Simulation summary

According to HSEsol, cesium azide in R-3m (remark: without LO-TO splitting) has a maximum zone-center phonon frequency (no LO-TO splitting) of 2255 cm⁻¹. Experimentally, CsN3 (I4/mcm) has a highest zone-centre phonon of 2022 cm⁻¹ (azide antisymmetric stretch (nu3), infrared active).
According to DFT (r2SCAN), TiAuZnSn in Pmmm has a DOS within ~0.2 eV of EF of 0.449 states/eV per atom and a Fermi velocity averaged over the Fermi surface of 4.805 10⁵ m/s.
At the DFT (LDA) level, As2SO6 in C2/c shows a theoretical electronic band gap of 3.36 eV.
At the rVV10 level, Hf₂ZrSSe₅ in Cm shows an atomic volume of 25.4 Å³/atom.
At the DFT (PBEsol) level, Ta₂AgPdAl₂ in C2/m shows an atomic volume of 15.6 Å³/atom.
At the DFT (PBEsol) level, CdZn₄Se₄Te in R3m (+1.6% biaxial strain in (11-20), no Poisson relaxation) shows an E_strained − E_unstrained of 5.074 meV atom⁻¹ and a mean in-plane stress (negative in compression) of 2.012 GPa.
According to HSE12s, In2Ni2Te in P-6m2 has a largest atomic spin magnetic moment of 0.766 μB.
At the r2SCAN+D3(BJ) level, silica in Ibam (at 6 gigapascals) shows an atomic volume of 10.8 Å³/atom. When SiO2 (P3221) at ambient pressure is measured, the volume is 12.55 Å³/atom (diffraction).
At the r2SCAN+D3(BJ)-ATM level, Hf₃MoCN₃ in Amm2 shows a ΔHf of -1.42 eV/atom.
According to HSE03, Rh₄Ni in I4/m (at 10 gigapascals) (remark: without LO-TO splitting) has a maximum zone-center phonon frequency (no LO-TO splitting) of 247 cm⁻¹.
At the HSE06+D3(BJ) level, iodine trifluoride in Cmc2₁ (at 4 gigapascals) shows a theoretical electronic band gap of 2.82 eV.
At the hybrid DFT (HSE06) level, Au₂Ga₂Te₃Se in C2 (-3.6% biaxial strain in (001), no Poisson relaxation) shows a theoretical electronic band gap of 0.53 eV.
According to HSE06+D3(BJ), Ca₂SCl₂ in P-3m1 has a wavenumber of the lowest-lying optical phonon at the Brillouin zone centre (negative if imaginary) of 98.84 cm⁻¹.
According to mBJ, Mg3ZnO4 in C2/m (+1.6% biaxial strain in the (010) plane) has a theoretical direct gap Eg,dir of 5.351 eV.
At the r2SCAN+rVV10 level, ordered GeS₁.₅Te₀.₅ in P3m1 (lattice parameters set to Hf₂S₃Te values) (remark: without LO-TO splitting) shows a maximum zone-center phonon frequency (no LO-TO splitting) of 340 cm⁻¹.
At the hybrid DFT (HSE06) level, LaIrGa5 in P4/mmm shows an atomic volume of 19.5 Å³/atom.
At the hybrid DFT (HSE06) level, stannite-type Ag₂ZnGeS₄ shows a ΔHf of -0.47 eV/atom. In the lab, Ag2ZnGeS4 (phase not stated) shows a formation enthalpy of -449.2 kJ/mol, or -0.582 eV/atom (298.15 K, from equilibrium with GeS, GeS2 and ZnS, extrapolated from about 500 K, EMF of galvanic cells).
At the PET-OMAD-S (machine-learned potential) level, In₃Ga₂AsSb₄ in R3m (uniaxial [0001] strain of -0.75%) (remark: without LO-TO splitting) shows a maximum zone-center phonon frequency (no LO-TO splitting) of 239 cm⁻¹.
At the PET-OMAD-S (machine-learned potential) level, ordered CdTe₀.₇₅S₀.₂₅ in P-43m shows an atomic volume of 31.7 Å³/atom.
According to PET-OMat-S (machine-learned potential), W₂Ti in Cmmm has a ΔHf of 0.00 eV/atom.
At the hybrid DFT (HSE06) level, AgNa2BiBr6 in R3 (on the lattice of KNa2BiBr6) shows a theoretical electronic band gap of 3.21 eV.
At the DFT (r2SCAN) level, ZnPtAs in F-43m (remark: doubtful: two programs disagree under PBEsol) shows a resistivity ρ at 300 K of 35.7 μΩ-cm.
According to DFT (r2SCAN), CaAuAs in P6₃mc (remark: doubtful) has a ΔHf of -0.99 eV/atom.
According to PET-OMat-S (machine-learned potential), ReWCr10 in C2/m has an atomic volume of 12.3 Å³/atom.
At the hybrid DFT (HSE06) level, MgZn4SeTe4 in Imm2 (-1.2% uniaxial strain along [001]) shows a theoretical electronic band gap of 2.29 eV.
At the hybrid DFT (HSE06) level, Ag₂Ga₃ in P-3m1 (remark: without LO-TO splitting) shows a maximum zone-center phonon frequency (no LO-TO splitting) of 162 cm⁻¹.
At the TPSS level, LaBiFeAlO₆ in R3 (remark: not the ground state; doubtful: it includes the strain energy of another functional's geometry) shows a ΔHf of -2.26 eV/atom.
According to hybrid DFT (HSE06), PbGa₂S₂Se₂ in Cccm (remark: without LO-TO splitting) has a maximum zone-center phonon frequency (no LO-TO splitting) of 380 cm⁻¹.
At the Stillinger-Weber (force field) level, Cd2Hg2SSeTe2 in Amm2 shows an atomic volume of 29.9 Å³/atom.
According to PET-OMat-S (machine-learned potential), CuAgHgSnSe₂Te₂ in C2 has an atomic volume of 30.1 Å³/atom.
At the bond-order (force field) level, zincblende cadmium selenide in F-43m (-1% equibiaxial strain in (110)) shows an E_strained − E_unstrained of 1.491 meV atom⁻¹ and a mean in-plane stress (negative in compression) of -0.913 GPa.
At the PET-OMat-S (machine-learned potential) level, WRuAl₂ in P4/mmm shows a c44 of 96.99 GPa, a ν (Hill average) of 0.388, a polycrystalline P-wave velocity of 5.048 km s⁻¹, a S-wave velocity of the polycrystalline material of 2.158 km s⁻¹ and a Debye temperature from elastic constants of 296.2 K.